{"compound": "Ga4Se3S", "space_group": "P3m1", "system": "under -2.4% of biaxial strain in the (0001) plane", "method": "HSE", "calculated widest gap near the Fermi level [eV]": 2.128, "calculated gap between filled and empty levels [eV]": 2.128}
{"compound": "WMo3Se4Te4", "space_group": "Pm", "method": "rev-vdW-DF2", "calculated widest gap near the Fermi level [eV]": 0.626, "calculated gap between filled and empty levels [eV]": 0.626}
{"compound": "InGaN2", "space_group": "R3m", "system": "neutral In vacancy defect (v(In)), 28-atom cell", "method": "HSEsol", "calculated widest gap near the Fermi level [eV]": 0.867, "calculated gap between filled and empty levels [eV]": 0.867, "net spin moment of the cell [μB]": 3, "largest spin moment on one atom [μB]": 0.655, "experiment": "In0.5Ga0.5N (alloy, wurtzite, P63mc): band gap = 1.75 eV (film, 295 K, optical absorption)"}
{"compound": "GaB5As6", "space_group": "Pmm2", "method": "r²SCAN+D3(BJ)", "calculated widest gap near the Fermi level [eV]": 0.606, "calculated gap between filled and empty levels [eV]": 0.606}
{"compound": "Th2N2BrCl", "space_group": "P21/m", "system": "Te substituting for Br, 1 in 4", "method": "HSEsol", "calculated widest gap near the Fermi level [eV]": 2.619, "calculated gap between filled and empty levels [eV]": 0.471, "net spin moment of the cell [μB]": 1, "largest spin moment on one atom [μB]": 0.455}
{"compound": "In5GaSe6", "system": "neutral In vacancy (site 4 of 5) in a sheet, 36-atom cell", "method": "HSE", "calculated widest gap near the Fermi level [eV]": 1.784, "net spin moment of the cell [μB]": 1, "largest spin moment on one atom [μB]": 0.238}
{"compound": "GaAl2As3", "space_group": "Imm2", "system": "neutral As vacancy defect (v(As)) (next to 2 Al and 2 Ga), 30-atom cell", "method": "PBE+D3(BJ)", "calculated widest gap near the Fermi level [eV]": 0.553, "calculated gap between filled and empty levels [eV]": 0.000}
{"compound": "gaspéite (NiCO3)", "system": "Cr substitutional on Ni (Cr(Ni)), 1 in 8", "method": "r²SCAN", "calculated widest gap near the Fermi level [eV]": 2.239, "calculated gap between filled and empty levels [eV]": 0.000}